{"compound": "Zr5MoSi4", "space_group": "P4/m", "method": "HISS", "computed electronic band gap [eV]": 0.0}
{"compound": "zinc-blende indium(III) phosphide", "system": "(110) in-plane biaxial strain of +1%", "method": "HSE06", "remark": "without LO-TO splitting", "maximum zone-center phonon frequency (no LO-TO splitting) [cm⁻¹]": 297, "lab value": "unstrained InP (zinc blende (B3), F-43m): highest zone-centre phonon = 306.9 cm⁻¹ (confocal micro-Raman)"}
{"compound": "Ni2GaSi", "space_group": "P4/mmm", "method": "PET-OMat-S (machine-learned potential)", "min. optical phonon freq. at Γ (imag. as negative) [cm⁻¹]": 117.1}
{"compound": "In₂AlGaP₂Sb₂", "space_group": "Cm", "system": "(010) in-plane biaxial strain of -1.6%", "method": "PBEsol", "E_strain [meV atom⁻¹]": 5.192, "average in-plane stress (tensile positive) [GPa]": -1.953}
{"compound": "rhombohedral lanthanum orthoferrite", "space_group": "R3̄c", "system": "(0001) in-plane biaxial strain of -2.4%", "method": "BEEF-vdW", "total magnetic moment per atom [μB/atom]": 0.6, "lab value": "unstrained LaFeO3 (orthorhombic perovskite, Pnma): saturation moment per atom = 0.0088 μB (single crystal, in a saturating field, weak ferromagnetic moment of canted antiferromagnet, bulk)"}
{"compound": "copper(I) dicyanamide", "space_group": "Cmcm", "system": "(001) in-plane biaxial strain of +2%", "method": "rVV10", "V/N [Å^3/atom]": 14}
{"compound": "In₅As₄Sb", "space_group": "R3m", "system": "at 1 gigapascals", "method": "r2SCAN", "(V − V0)/V0 [%]": -1.764}
{"compound": "CsRb₂Na₃P₂", "space_group": "R3̄m", "method": "HSE06", "remark": "without LO-TO splitting", "maximum zone-center phonon frequency (no LO-TO splitting) [cm⁻¹]": 306}
{"compound": "Hf₂PtNiGe₂", "space_group": "R3m", "method": "SCAN+rVV10", "electron effective mass [m₀]": 0.66}
{"compound": "GaAl3BAs5", "space_group": "R3m", "system": "-0.75% biaxial strain in the (0001) plane", "method": "PET-OMat-S (machine-learned potential)", "min. optical phonon freq. at Γ (imag. as negative) [cm⁻¹]": 48.16}
{"compound": "CaPt₃Al₂", "space_group": "P6/mmm", "method": "MACE-MPA-0 (machine-learned potential)", "Hill shear modulus [GPa]": 62.47, "Young's modulus (Voigt–Reuss–Hill average) [GPa]": 160.5, "C11 [GPa]": 201.5, "C12 [GPa]": 68.22, "C13 [GPa]": 86.00, "C33 [GPa]": 244.7}
{"compound": "Lu₂C₃N₆", "space_group": "C2/m", "method": "PBEsol", "remark": "doubtful", "hole conductivity effective mass (directional harmonic mean) [m₀]": 1.326}
{"compound": "NaLiBe₂Sb₂", "space_group": "P3̄m1", "system": "uniaxial strain ε = +2.4% along [112̄0]", "method": "GW (G0W0 from HSE06)", "computed smallest valence-to-conduction band gap at the same k-point [eV]": 2.117}
{"compound": "Cu₂As", "space_group": "Fm3̄m", "method": "r2SCAN+SOC", "V/N [Å^3/atom]": 15, "lab value": "Cu2As (P4/nmm): volume = 14.21 Å³/atom (diffraction)"}
{"compound": "calcium zirconium oxide", "space_group": "R3̄c", "system": "in the SrZrO₃ lattice", "method": "r2SCAN+D3(BJ)", "remark": "without LO-TO splitting", "maximum zone-center phonon frequency (no LO-TO splitting) [cm⁻¹]": 744}
{"compound": "In₄Ga₂As₃Sb₃", "space_group": "P3m1", "system": "uniaxial strain ε = +1% along [11̄00]", "method": "r2SCAN", "min. optical phonon freq. at Γ (imag. as negative) [cm⁻¹]": 25.60}
{"compound": "CaIn₂Se₄", "space_group": "I422", "method": "optB88-vdW", "computed electronic band gap [eV]": 1.3}
{"compound": "pyrite-type SiN₂", "system": "uniaxial strain ε = +1% along [111]", "method": "r2SCAN+D3(BJ)", "E_strain [meV atom⁻¹]": 2.001, "σ (uniaxial, tension positive) [GPa]": 8.830}
{"compound": "LaLuCu₂O₂Se₂", "space_group": "P4mm", "method": "PBEsol", "remark": "doubtful", "static k value": 21}
{"compound": "Ni2Pt2Al", "space_group": "C2/m", "method": "r2SCAN+rVV10", "density of states N(E) averaged over approximately EF ± 0.4 eV [states/eV per atom]": 1.064, "ΔE_mix vs. I4/m Ni₄Al and I4/m Pt₄Al [meV atom⁻¹]": -81.59}
{"compound": "CuAgHgSnS₄", "space_group": "I4̄", "method": "r2SCAN", "cell length a [Å]": 5.737, "c [Å]": 11.15, "volumetric mass density [g/cm3]": 5.604, "mean NN distance [Å]": 2.378, "min. Sn–1NN distance [Å]": 2.439, "largest Sn–ligand distance in the first coordination shell [Å]": 2.439}
{"compound": "CsLaSTe", "space_group": "R3m", "method": "WC", "V/N [Å^3/atom]": 36}
{"compound": "In2Ga3P3Sb2", "space_group": "R3m", "method": "r2SCAN", "formation energy per atom [eV/atom]": -0.3}
{"compound": "Nb₂VMn", "space_group": "Fm3̄m", "method": "r2SCAN", "density of states N(E) averaged over approximately EF ± 0.2 eV [states/eV per atom]": 1.056, "Fermi-surface average of vF [10⁵ m/s]": 4.291}